{"formula": "Al2N5PSi2Sr2", "sg": "P1", "xc": "r2SCAN+SOC", "volume per atom [A^3/atom]": 14}
{"formula": "rhombohedral Ba2BiO6Sb", "case": "(0001) in-plane biaxial strain of +2%", "xc": "r2SCAN", "a-axis length [Å]": 6.202, "cell parameter along the c axis [Å]": 14.48, "theoretical density [g/cc]": 7.246, "mean nearest-neighbor separation [Å]": 2.206, "relative change in the (0001) interplanar spacing [%]": -1.726, "measured": "unstrained Ba2BiO6Sb (R-3): a = 6.059, c = 14.781 Å (diffraction)"}
{"formula": "Se3SnTe3Zr2", "sg": "P3m1", "xc": "HSE06", "computed band-gap energy [eV]": 0.0}
{"formula": "O8P2SrZr", "sg": "C2/m", "xc": "PBEsol", "K0 [GPa]": 63}
{"formula": "CdMgSc2", "sg": "P4/mmm", "xc": "HSE06", "density of electronic states g(E) within roughly 0.2 eV on either side of the Fermi level [states/eV per atom]": 0.776, "average Fermi velocity [10⁵ m/s]": 3.383, "shear modulus (VRH average) [GPa]": 29.78, "Hill-averaged Young's modulus [GPa]": 76.81, "single-crystal elastic constant C11 [GPa]": 116.3, "single-crystal elastic constant C12 [GPa]": 5.17}
{"formula": "K3RbSeTe", "sg": "R3m", "xc": "r2SCAN", "enthalpy of formation [eV/atom]": -1.2}
{"formula": "Au2InMg3", "sg": "P4/mmm", "xc": "rVV10", "computed band-gap energy [eV]": 0.0}
{"formula": "Ag2I4InNa", "sg": "P2/m", "xc": "r2SCAN", "volume per atom [A^3/atom]": 33}
{"formula": "WPt2Al", "sg": "P4/mmm", "xc": "PBEsol", "density of electronic states g(E) within roughly 0.2 eV on either side of the Fermi level [states/eV per atom]": 0.666, "average Fermi velocity [10⁵ m/s]": 4.327, "shear modulus (VRH average) [GPa]": 99.36, "Hill-averaged Young's modulus [GPa]": 264.3, "single-crystal elastic constant C11 [GPa]": 475.5, "single-crystal elastic constant C12 [GPa]": 98.89}
{"formula": "Mo3SeTe5", "sg": "R3", "xc": "rMS-RPBEl", "computed smallest direct gap [eV]": 0.400}
{"formula": "Se4Sn3Te2", "sg": "P-3m1", "xc": "r2SCAN+rVV10", "lowest optical-branch frequency at the BZ center (negative for an imaginary mode) [cm⁻¹]": 17.03}
{"formula": "Rh3Ru", "sg": "Cmmm", "xc": "optB86b-vdW", "enthalpy of formation [eV/atom]": 0.0}
{"formula": "rock-salt ZnO", "sg": "Fm-3m", "case": "-1.5% uniaxial strain along [111]", "xc": "r2SCAN", "E_strained − E_unstrained [meV atom⁻¹]": 1.673, "uniaxial stress σ (positive in tension) [GPa]": -3.642}
{"formula": "AgBr4CoCu", "sg": "I-4", "case": "ε_[110] = -1.5%, uniaxial", "xc": "HSE06", "highest spin magnetic moment among all atomic sites [μ_B]": 2.657}
{"formula": "CMoV", "sg": "I-42d", "case": "same cell size and shape as TiVC", "xc": "HSE12s", "computed band-gap energy [eV]": 0.0, "measured": "unstrained CMoV (hexagonal): band gap 0 eV (a metal, no gap)"}
{"formula": "C3GeSi6", "sg": "R3m", "xc": "r2SCAN", "volume per atom [A^3/atom]": 14}